{"formula": "willemite-II Si3N4", "xc": "SevenNet-0 (machine-learned potential)", "ΔE_f [eV/atom]": -1.06, "measured": "Si3N4 (P63): formation enthalpy = -828 kJ/mol (powder, 298.15 K, fluorine combustion calorimetry)"}
{"formula": "Sb2Se3", "sg": "Pnma", "xc": "PBE+D3(BJ)", "ΔE_f [eV/atom]": -0.26, "measured": "formation enthalpy = -128 kJ/mol (at 298.15 K, by direct synthesis calorimetry)"}
{"formula": "SrBiS2F", "sg": "P4/nmm", "xc": "LDA", "remark": "doubtful: it includes the strain energy of another functional's geometry", "ΔE_f [eV/atom]": -1.95}
{"formula": "CuZnSe2 (copper zinc selenide)", "sg": "R3m", "xc": "PET-OMAD-S (machine-learned potential)", "ΔE_f [eV/atom]": -0.35}
{"formula": "TaNbC (tantalum niobium carbide)", "sg": "P3m1", "xc": "PBEsol", "ΔE_f [eV/atom]": -0.61}
{"formula": "BeSiCTe", "sg": "R3m", "case": "sheet, layer number N = 1", "xc": "PBE+D3(BJ)", "ΔE_f [eV/atom]": 0.70}
{"formula": "Pb3C2Sn", "sg": "C222_1", "xc": "PET-OMat-S (machine-learned potential)", "ΔE_f [eV/atom]": 1.19}
{"formula": "intermetallic K5Ca2Bi3", "sg": "I4/mmm", "xc": "PBE", "ΔE_f [eV/atom]": -0.54}
{"formula": "intermetallic MnCuInAl", "sg": "P4mm", "xc": "SevenNet-0 (machine-learned potential)", "ΔE_f [eV/atom]": -0.07}
{"formula": "Sn3PbGe4Si4", "sg": "P1", "xc": "vdW-DF-C09", "ΔE_f [eV/atom]": 0.14}
{"formula": "SnGeSi4O12", "sg": "C2", "xc": "r2SCAN", "remark": "doubtful: it includes the strain energy of another functional's geometry", "ΔE_f [eV/atom]": -2.56}
{"formula": "LiSbTe2", "sg": "P-3m1", "xc": "PET-OMAD-S (machine-learned potential)", "ΔE_f [eV/atom]": -0.43}
{"formula": "SnSi5 (tin silicide)", "sg": "P2/m", "xc": "r2SCAN", "ΔE_f [eV/atom]": 0.09}
{"formula": "Al4Te2SeS", "case": "sheet", "xc": "LDA", "remark": "doubtful: it includes the strain energy of another functional's geometry", "ΔE_f [eV/atom]": -0.49}
{"formula": "InSc3O6 (indium scandium oxide)", "sg": "R3", "xc": "MACE-MPA-0 (machine-learned potential)", "ΔE_f [eV/atom]": -3.18}
{"formula": "rhombohedral Ca3SiO5", "xc": "PBEsol", "ΔE_f [eV/atom]": -3.08, "measured": "formation enthalpy = -700.6 kcal/mol (hatrurite)"}
{"formula": "Pd2GeSi", "sg": "Pmn2_1", "xc": "PBE", "remark": "doubtful: it includes the strain energy of another functional's geometry", "ΔE_f [eV/atom]": -0.48}
{"formula": "HfSeTe", "sg": "P3m1", "case": "sheet, 1 layer", "xc": "PW91", "remark": "doubtful: it includes the strain energy of another functional's geometry", "ΔE_f [eV/atom]": -1.09}
{"formula": "MgZn3S4 (magnesium zinc sulfide)", "sg": "P-43m", "xc": "MACE-MPA-0 (machine-learned potential)", "ΔE_f [eV/atom]": -0.96}
{"formula": "In3PSbAs", "sg": "Pmm2", "xc": "r2SCAN+D3(BJ)", "ΔE_f [eV/atom]": -0.29}
{"formula": "Mg9Zn2CdO12", "sg": "C2/m", "xc": "PBE", "ΔE_f [eV/atom]": -2.32}
{"formula": "In4AlPAs4", "sg": "R3m", "xc": "PBE", "ΔE_f [eV/atom]": -0.27}
{"formula": "HfNb3S8", "sg": "P-3m1", "xc": "PBE+D3(BJ)", "ΔE_f [eV/atom]": -1.27}
{"formula": "Au4In4SnSb3 (gold indium tin antimonide)", "sg": "Amm2", "xc": "optB88-vdW", "remark": "doubtful: it includes the strain energy of another functional's geometry", "ΔE_f [eV/atom]": -0.02}